DFT results

## TiO₂ (space group P3̄1m, trigonal)
HSE06 results
calculated min. direct gap: 3.52 eV
experiment: TiO2 (anatase, I41/amd): smallest direct gap 3.98 eV (experiment quoted from earlier work)

## Zr₃TiO₈ (space group Fmm2, orthorhombic)
r2SCAN results
volume: 11.1 Å^3/atom

## hexagonal BaVS₃ (space group P6₃/mmc, hexagonal)
r2SCAN results
net magnetic moment μ: 0.20 μB per atom

## Y₂AlSi₂ (space group Immm, orthorhombic)
r2SCAN results
E_f: -0.77 eV per atom